Computed values

crystal & space group & system & method & result & expt. \\
\hline
C$_{18}$H$_{22}$Al$_2$O$_4$Se$_2$ & P$\bar{1}$, #2 & under an applied pressure of 4 GPa & HSE06+D3 & unit-cell parameter a 6.914 Å; unit-cell parameter b 7.449 Å; c-axis length 9.060 Å; ρ 1.986 g/cc; average nearest-neighbor distance ⟨d$_{NN}$⟩ 1.181 Å; minimum distance from Se to its nearest neighbors 1.876 Å & C18H22Al2O4Se2 (P-1): a = 7.582, b = 7.859, c = 9.786 Å (single crystal, 163 K, single-crystal X-ray diffraction, on the paper's own axes) \\
BaZrS$_3$ & I4/mcm, #140 & - & N12 & Voigt–Reuss–Hill shear modulus 35.02 GPa; isotropic Young's modulus in the Voigt–Reuss–Hill (VRH) scheme 91.07 GPa; single-crystal elastic constant C11 114.0 GPa; single-crystal elastic constant C12 46.76 GPa; single-crystal elastic constant C13 53.19 GPa & BaZrS3 (Pnma): Young's modulus 84.2 GPa (single crystal, nanoindentation) \\
MgRuCo2C & P4/mmm & -3% biaxial strain in the (001) plane & SevenNet-0 (machine-learned potential) & ΔE vs. the undeformed cell 23.76 meV per atom; mean in-plane stress (negative in compression) -11.74 GPa & - \\
Cu$_2$FeGaSe$_4$ & I$\bar{4}$2m, #121 & - & r²SCAN & theoretical band gap 0.00 eV & - \\
Ta$_4$CoFe$_3$ & P4/mmm, #123 & - & GGA-PBEsol & lowest q = 0 optical phonon frequency ν$_{opt}$ (minus sign if imaginary) 99.24 cm⁻¹ & - \\
ScSeF & Pmmn, #59 & - & r²SCAN+D3(BJ) & mean atomic volume 20.3 Å3/atom & - \\
Ca2AgGe2 & C2/m & - & GGA-PBEsol & DOS near E$_F$ (about ±0.2 eV) 0.319 states/eV per atom & - \\
Mg2Ni2Si3 & C2/m & at 4 GPa & GGA-PBEsol & theoretical band gap 0.00 eV & - \\